DFT results

When the As(Se) defect in MoSeTe in P-6m2, No. 187 (on 1 of 8 sublattice sites) is calculated with PBE+D3(BJ) (remark: doubtful), the net spin magnetic moment per cell is 0.192 Bohr magnetons and the maximum atom-resolved spin moment is 0.020 Bohr magnetons. We ran DFT (PBE) on Hg substituting for In in InAg3O2 in R-3m (1 in 4) and found that its near-Fermi-level density of states (DOS, window half-width ≈ 0.4 eV) is 0.124 states/eV per atom. We ran SCAN on the Nb(Mo) defect in a sheet of molybdenum diselenide (MoSe2) (doped with 25% niobium) and found that its electron work function is 5.69 eV. We ran DFT (PBEsol) on RuPd in P4/mmm, No. 123 and found that its near-Fermi-level density of states (DOS, window half-width ≈ 0.4 eV) is 1.409 states/eV per atom, its G_VRH is 129.3 GPa, its Young's modulus E in the Hill approximation is 335.1 GPa, its free-carrier plasma energy averaged over all directions is 7.922 eV, its in-plane Drude plasma frequency is 7.779 eV and its intraband plasma frequency ωp (E ∥ c) is 8.198 eV. When PbSiGe2 in Pmm2, No. 25 is calculated with optB86b-vdW, the near-Fermi-level density of states (DOS, window half-width ≈ 0.4 eV) is 0.112 states/eV per atom. We ran DFT (PBEsol) on FeNiB2 in Pmn21, No. 31 (remark: doubtful) and found that its near-Fermi-level density of states (DOS, window half-width ≈ 0.2 eV) is 0.385 states/eV per atom. We ran vdW-DF on a (110) slab of zincblende magnesium selenide (10.5-Å-thick slab) and found that its surface energy γ is 0.57 J m⁻². We ran PBE+D3(BJ) on a sheet of zirconium ditelluride (ZrTe2) in P-3m1, No. 164 (thickness of 2 layers) and found that its near-Fermi-level density of states (DOS, window half-width ≈ 0.2 eV) is 0.320 states/eV per atom. We ran PBE+D4 on K2NaSbS4 in I-42m (remark: doubtful: the cell and its end members may not have kept one structure) and found that its energy relative to the composition-weighted average of Na3SbS4 and K3SbS4 in their I-43m forms is -5.973 meV/atom. When a (11-20) slab of MgCd4Se3Te2 in R3m, No. 160 (4.4-Å-thick slab) is calculated with LAK, the E_vac − E_VBM is 5.88 eV. When a (10-10) slab of PbCdS2 in R-3m, No. 166 (6.9-Å-thick slab) is calculated with SCAN (remark: doubtful: it includes the strain energy of another functional's geometry), the surface energy γ is 0.52 J m⁻². When C54 titanium disilicide is calculated with r2SCAN meta-GGA, the near-Fermi-level density of states (DOS, window half-width ≈ 0.4 eV) is 0.340 states/eV per atom. When Co substituting for Ni in TiNiSi4 in R-3m (1 in 4) is calculated with DFT (PBE) (remark: doubtful: it includes the strain energy of another functional's geometry), the substitution energy is -0.47 eV. We ran HSE06+D3(BJ) on a sheet of InGaS2 in P63mc (2 layers) and found that its calculated lowest direct band-gap energy E_dir is 2.425 eV. We ran DFT (PBE) on a (11-20) film of Bi (about 12 Å thick, with In for the outermost Bi) and found that its mean nearest-neighbour (NN) spacing is 3.093 Å, its thickness between the outermost atoms is 8.577 Å and its substituent–host NN distance in the slab is 3.096 Å. We ran PBE+rVV10L on a sheet of Bi2S3 and found that its E_vac − E_VBM is 6.48 eV. When HfVZn6 in P4/mmm, No. 123 is calculated with DFT-LDA, the near-Fermi-level density of states (DOS, window half-width ≈ 0.4 eV) is 0.557 states/eV per atom. We ran r2SCAN+rVV10 on a sheet of PtSnMoSe6 in R3, No. 146 (thickness of 2 layers) (remark: doubtful: the cells may differ in a second way, such as a distortion that only some of them made, so their differences needn't come from the stated change) and found that its conduction band minimum below the vacuum level is 5.25 eV. Measurements on YNbO4 (C2/c) find a band gap of 4.1 eV (powder, absorption edge and luminescence excitation). We ran PBE0@PBE on YNbO4 in P21 and found that its calculated energy band gap is 5.56 eV. We ran r2SCAN meta-GGA on Al substituting for Ge in LaAuGe in P63mc (12.5% Al) and found that its unit cell dimension a is 4.500 Å, its unit-cell parameter c is 8.171 Å, its mean dopant-site bond length (CN = 3) is 2.553 Å and its volume change per atom is 0.148 %. As measured, bulk PbSe (rocksalt, Fm-3m) has a smallest direct gap of 0.29 eV (300 K). We ran HSE06 hybrid DFT on a (001) slab of B1 lead(II) selenide (9.4-Å-thick slab) and found that its calculated lowest direct band-gap energy E_dir is 1.299 eV. When CrVO3 in R3c, No. 161 is calculated with DFT-LDA (remark: not the ground state), the near-Fermi-level density of states (DOS, window half-width ≈ 0.4 eV) is 0.727 states/eV per atom, the degree of spin polarisation around EF is 68.65 % and the maximum atom-resolved spin moment is 2.452 Bohr magnetons. When the (11-20) surface of Ga3P2As in P3m1 (7.8 Å film) is calculated with DFT (PBEsol), the E_vac − E_VBM is 5.21 eV. We ran DFT (PBE) on HgSnNP in P3m1 and found that its unit cell dimension a is 3.933 Å, its unit-cell parameter c is 6.538 Å, its D_calc is 6.906 g/cm³, its mean nearest-neighbour (NN) spacing is 2.259 Å and its minimum nearest-neighbour distance is 2.057 Å.